wurtzite MgTe (P63mc); r²SCAN; volume per atom: 33.8 Å3/atom [experiment: volume 32.42 Å³/atom (diffraction)]
tetragonal AgGaO2 (I-42d, No. 122); HSE; calculated smallest valence-to-conduction band gap at the same k-point: 1.749 eV [experiment: AgGaO2 (Pna21): band gap 2.19 eV (powder)]
orthorhombic B4PAsSb2 (Pmm2, No. 25), P = 2 GPa; LDA; volume per atom: 14.5 Å3/atom
rhombohedral CdZn4Se4Te (R3m, No. 160), P = 2 GPa; LDA; calculated band gap: 0.00 eV
RuAl5 (Pmmm); r²SCAN; volume per atom: 14.9 Å3/atom
tetragonal BeZnSi2Bi4 (I-4, No. 82); PET-MAD-S 1.6 (machine-learned potential); min. optical phonon freq. at Γ (imag. as negative): 48.57 1/cm
monoclinic Cu2ZnSnSe3Te (Cm, No. 8), (001)-plane biaxial strain: +2.4%; HSE (remark: doubtful); calculated band gap: 0.53 eV
trigonal Ga2B4As3N3 (P3m1, No. 156); HSE (remark: doubtful: it includes the strain energy of another functional's geometry); E_form: -0.14 eV/atom
orthorhombic CoGe (Pnma, No. 62), (010)-plane biaxial strain: -1%; r²SCAN; min. optical phonon freq. at Γ (imag. as negative): 114.5 1/cm
cubic NiAlGe (F-43m, No. 216), P = 12 GPa; PET-OMAD-S (machine-learned potential); min. optical phonon freq. at Γ (imag. as negative): 251.4 1/cm
orthorhombic CuGeO3 (Pmma), -1% biaxial strain in the (001) plane; HSE06+D3(BJ) (remark: not the ground state); largest single-site spin moment (m_max): 0.775 μ_B; elastic strain energy: 1.417 meV atom⁻¹; average of the two in-plane principal stresses (tension taken as positive): -1.956 GPa
tetragonal Pt2CuZn (P4/mmm, No. 123); TPSS; calculated band gap: 0.00 eV
MgTaPt2 (P4/mmm); PET-OMat-S (machine-learned potential); volume per atom: 16.2 Å3/atom
tetragonal Mo2Co (I4/mcm, No. 140); PET-OMat-S (machine-learned potential) (remark: without LO-TO splitting); highest optical phonon frequency at Γ: 341 1/cm
KAgSnCl6 (P312); PET-OMat-S (machine-learned potential); E_form: -1.28 eV/atom
monoclinic La6As2SbBiP2 (C2/m, No. 12); GGA-PBEsol; average DOS within approximately ±0.4 eV of the Fermi level: 0.186 states/eV per atom; modulus of rigidity (Hill average): 37.62 GPa; VRH Young's modulus: 94.76 GPa; frequency of the highest optical mode at Γ in the computed cell: 226.1 1/cm; mixing enthalpy with respect to C2/m La6As2SbBi3 and C2/m La6As2SbP3: 37.19 meV atom⁻¹; Hill-averaged Poisson ratio: 0.260
cubic Cu7Si (Fm-3m, No. 225), -1% uniaxial strain parallel to [110]; PET-OMAD-S (machine-learned potential); elastic strain energy: 0.515 meV atom⁻¹; uniaxial normal stress (compression negative): -1.470 GPa
GeS2 (Fdd2), -0.8% uniaxial strain along [010]; r²SCAN (remark: without LO-TO splitting); highest optical phonon frequency at Γ: 434 1/cm
orthorhombic ZrPt (Pmma, No. 51); r²SCAN; ρ: 13.06 g cm⁻³; average nearest-neighbor distance ⟨dNN⟩: 2.867 Å; lattice constant a: 4.826 Å; b: 2.930 Å; lattice parameter c: 5.148 Å; mean bond length between the Zr site and its 12 nearest neighbours: 2.973 Å
triclinic BeZnGe2Sb3P (P1, No. 1); evGW0@r²SCAN; calculated band gap: 0.77 eV
tetragonal VPt4 (I4/m, No. 87); LAK; average DOS within approximately ±0.2 eV of the Fermi level: 1.132 states/eV per atom
rhombohedral NaGeH3 (R3m, No. 160); GGA-PBEsol; ρ: 2.180 g cm⁻³; average nearest-neighbor distance ⟨dNN⟩: 1.794 Å; lattice constant a: 6.653 Å; lattice parameter c: 5.879 Å; mean bond length between the Na site and its 12 nearest neighbours: 3.011 Å
rhombohedral K3Na3SbAs2H3 (R3, No. 146); SOGGA (remark: doubtful: it includes the strain energy of another functional's geometry); mixing enthalpy with respect to P3m1 KNaSbH and P3m1 KNaAsH: 2.502 meV atom⁻¹
cubic La6Al2O (Fm-3m, No. 225), +0.75% uniaxial strain parallel to [110]; MACE-MPA-0 (machine-learned potential) (remark: without LO-TO splitting); highest optical phonon frequency at Γ: 241 1/cm
tetragonal SrRhIrGe2 (I-4m2, No. 119); vdW-DF-cx; average DOS within approximately ±0.2 eV of the Fermi level: 0.280 states/eV per atom
trigonal Y3HfAl8 (P3m1, No. 156); MACE-MPA-0 (machine-learned potential) (remark: without LO-TO splitting); highest optical phonon frequency at Γ: 362 1/cm
orthorhombic LaYSe3 (Pnma, No. 62); r²SCAN; E_form: -2.27 eV/atom
tetragonal PbCaF4 (P4/mmm, No. 123); SCAN+rVV10; volume per atom: 15.1 Å3/atom
triclinic CdAlGaSe3Te (P1, No. 1), (100)-plane biaxial strain: -1.5%; r²SCAN+SOC; elastic strain energy: 2.851 meV atom⁻¹; average of the two in-plane principal stresses (tension taken as positive): -1.106 GPa
trigonal Sc2Ru3Sn (P-3m1, No. 164); PET-OMat-S (machine-learned potential); min. optical phonon freq. at Γ (imag. as negative): 123.0 1/cm
B3 BeS; PET-OMat-S (machine-learned potential); volume per atom: 14.5 Å3/atom
9R-BaRuO3 (R-3m); PET-OMat-S (machine-learned potential); volume per atom: 14.2 Å3/atom [experiment: volume 13.78 Å³/atom (diffraction)]